At the WC level, the niobium arsenide NbAs (space group I4_1md) (-1% (001) biaxial strain) shows a volume of 17 Å³ per atom. Measurements on unstrained NbAs (I41md) find a volume of 17.39 Å³/atom (diffraction).
According to Stillinger-Weber (force field), Hg4Zn2Se3Te3 (space group Pm) (+2% (100) biaxial strain) has a volume of 29 Å³ per atom.
At the PET-OMat-S (machine-learned potential) level, the tantalum tungsten molybdenum silicide TaWMo2Si8 (space group Pmmm) (+0.75% (100) biaxial strain) shows a volume of 14 Å³ per atom.
At the PET-OMAD-S (machine-learned potential) level, SnP (space group I4mm) shows a volume of 22 Å³ per atom.
According to PBE+D4, Cd6SSe5 (space group P3m1) has a volume of 28 Å³ per atom.
At the PBE level, Ga2AlP2Sb (space group P3m1) shows a volume of 24 Å³ per atom.
At the optB88-vdW level, the titanium molybdenum silicide TiMoSi2 (space group Pmc2_1) (+1.5% (100) biaxial strain) shows a volume of 15 Å³ per atom.
At the LDA level, Cd4Zn2SeS5 (space group P3m1) shows a volume of 23 Å³ per atom.